Simulation summary

Calculations on Hf3As [C2/c, no. 15] with r2SCAN meta-GGA yield a volume per atom of 19.9 Å³ per atom. In experiments on it, the volume is 19.83 Å³/atom (diffraction).

Calculations on Ca5YS6 [C2/m, no. 12] with r2SCAN meta-GGA yield a volume per atom of 22.6 Å³ per atom.

Calculations on Ag2U3Se8 [P-1] with r²SCAN+rVV10 yield a volume per atom of 28.1 Å³ per atom.

With r2SCAN meta-GGA, we obtain for FeRh9Pt2 [P4/mmm] a volume per atom of 13.9 Å³ per atom.